Simulation summary

## T2-MgAl2C2
r2SCAN+rVV10 results
volume: 11 Å³/atom
measured: volume = 11.49 Å³/atom (298 K, diffraction)

## HfTaRe (Imma, no. 74), (112)-oriented surface
r2SCAN results
surface energy: 3.1 J/m2

## Ag2C3Se3 (P-1), (111) surface
the study of adsorption in HSE06+D4 (starting from r2SCAN's structures) results
adsorption energy of H by HSE06+D4: 0.14 eV
adsorption energy of CO by HSE06+D4: -0.35 eV
adsorption energy of H less that of CO by HSE06+D4: 0.49 eV

## LiAg3 (I4/mmm, no. 139)
r2SCAN results
shear modulus: 25 GPa
Young's modulus: 67 GPa

## Y6PdTe2 (Pnma, no. 62)
r2SCAN+rVV10 results
volume: 28 Å³/atom

## chalcopyrite ZnSiAs2 (I-42d)
a fit to the RPA's screening (on r2SCAN's bands) results
inverse range of the screening: 1.22 Å⁻¹

## In24VSi11S36 (P1, no. 1)
r2SCAN+rVV10 results
density: 3.92 g/cm³
energy above competing phases: 107 meV/atom
cohesive energy: 3.80 eV/atom

## Sc2Ge (Pnma, no. 62), (103)-oriented surface
r2SCAN results
surface energy: 1.4 J/m2

## Ag2HgSiSe4 (I-4, no. 82)
DD-r2SCANH with spin-orbit coupling results
excess of the least direct gap over the band gap by DD-r2SCANH: 0.02 eV

## LaIrCu (Imma, no. 74), (001)-oriented surface
r2SCAN results
work function: 3.0 eV

## MnPtZn2 (Pmmn, no. 59), (011)-oriented surface
r2SCAN results
work function: 4.0 eV

## AgZn2GaS4 (I-42m, no. 121)
r2SCAN results
electronic permittivity by r2SCAN: 5.85

## Co2AlSi2 (P-3m1, no. 164)
r2SCAN results
energy of formation: -0.5 eV/atom

## K6Si2O7 (P2_1/c, no. 14)
r2SCAN+rVV10 results
mean electron mass: 0.49 m_e

## Ga2GeSe (I-42d, no. 122), (102)-oriented surface
r2SCAN+rVV10 results
surface energy: 0.8 J/m2

## RbZnScTe3 (Cmcm)
r2SCAN+rVV10 results
net moment: 0.0 μB/atom

## BaGdCuSe3 (Cmcm, no. 63)
r2SCAN+rVV10 results
energy of formation: -1.8 eV/atom

## Ag2MgSiSe4 (Pc)
HSE06 results
computed least direct gap: 2.40 eV
computed band gap with spin-orbit coupling: 2.32 eV

## β-NaFeO2-type cadmium germanium nitride
HSE06 results
computed least direct gap: 2.30 eV
density: 6.77 g/cm³
energy above competing phases: 59 meV/atom

## ZnSnAsP (I2_12_12_1, no. 24)
HSE06 results
computed least direct gap: 1.14 eV
computed band gap with spin-orbit coupling: 1.07 eV

## CsSbSe2 (P-1, no. 2)
DD-RSH-CAM with spin-orbit coupling results
computed band gap: 2.7 eV

## ZrTa3Ge4 (Pm-3m, no. 221), treated as non-magnetic
r2SCAN results
density: 10.43 g/cm³
cohesive energy: 5.78 eV/atom
states at Fermi level: 0.552 per eV per atom

## ZrNbGa (I4/mmm, no. 139)
r2SCAN+rVV10 results
computed band gap: 0.0 eV

## magnesium chloride (Im-3m, no. 229)
r2SCAN+rVV10 results
bulk modulus: 6 GPa

## MgBeTe2 (I-42d)
HSE06 results
energy of formation: -0.7 eV/atom

## WIr2 (Cmcm, no. 63)
r2SCAN results
energy of formation: -0.3 eV/atom

## Ti4ZnGa3 (Fmmm, no. 69)
r2SCAN results
shear modulus: 69 GPa
Young's modulus: 176 GPa

## stannite copper zinc germanium selenide (I-42m, no. 121)
r2SCAN+rVV10 results
volume: 21 Å³/atom
measured: volume = 21.73 Å³/atom (diffraction)

## Nb3Mo2O12 (Pbcn, no. 60)
r2SCAN results
shear modulus: 28 GPa
Young's modulus: 74 GPa

## MgZn4O5 (Cmc21)
HSE06 results
computed band gap: 3.0 eV
measured: Zn0.8Mg0.2O (alloy, wurtzite, P63mc): optical gap = 3.75 eV (film, 300 K, nominal composition, Mg fraction 0.1725 by EDX, Tauc plot of absorption)

## VHSe2 (P6_3/mmc, no. 194)
r2SCAN+rVV10 results
computed least direct gap: 1.73 eV

## MoTe7S8O32 (P1, no. 1)
r2SCAN results
density: 4.09 g/cm³
energy above competing phases: 117 meV/atom
cohesive energy: 3.93 eV/atom